alpha-bismuth oxide in #14 was studied in HSE06, where its calculated smallest direct gap equals 3.548 eV. Experiment gives Bi2O3 (β, tetragonal, P-421c) a band gap of 2.58 eV.
Within HSE06, LiBi$_2$NbO$_6$ in #146 is found to have a calculated smallest direct gap of 4.464 eV and a directionally averaged hole effective mass (harmonic mean) of 2.362 m_e.
ordered Cd$_{0.4}$Hg$_{0.6}$S in #160 (uniaxial strain ∥ [1$\bar{1}$00]: +2.4%, transverse dimensions constant) was studied in HSE06, where its calculated smallest direct gap equals 0.864 eV, its total energy per atom referenced to zero strain equals 4.192 meV atom⁻¹ and its uniaxial stress (tension positive) equals 2.138 GPa.
ordered Ga$_{0.25}$Al$_{0.75}$N in #44 was studied in PBEsol, where its calculated smallest direct gap equals 2.568 eV. In experiments on Ga0.25Al0.75N (alloy, wurtzite, P63mc), the band gap is 5.25 eV (film, 300 K, deep-UV photoluminescence).
ordered Mo$_{0.75}$W$_{0.25}$O$_3$ in #8 ((001)-plane biaxial strain: +2%) was studied in LDA, where its calculated smallest direct gap equals 1.863 eV.
YTeF in #194 (uniaxially strained by +3.6% along [11$\bar{2}$0]) was studied in MS-PBEl, where its calculated smallest direct gap equals 1.298 eV.
Within DD-PBE0, C$_3$H$_7$PO$_2$ in #2 (P = 3 GPa) is found to have a calculated smallest direct gap of 6.903 eV.
RbKOsO2F4 in Cm (at 16 GPa) was studied in r2SCAN, where its calculated smallest direct gap equals 1.666 eV.
Within HSE06, Co4AsP3Se4 in Cm (remark: doubtful) is found to have a calculated smallest direct gap of 0.870 eV.
Li$_2$BeSiTe$_4$ in #1 ((001)-plane biaxial strain: +1.5%) was studied in HSE06, where its calculated smallest direct gap equals 1.397 eV.
yttrium disilicate (Y$_2$Si$_2$O$_7$) in #11 (+2% (001) biaxial strain, out-of-plane dimension fixed) was studied in HSE06, where its calculated smallest direct gap equals 6.996 eV.
ScLu$_5$N$_6$ in #12 was studied in HSEsol, where its calculated smallest direct gap equals 1.437 eV.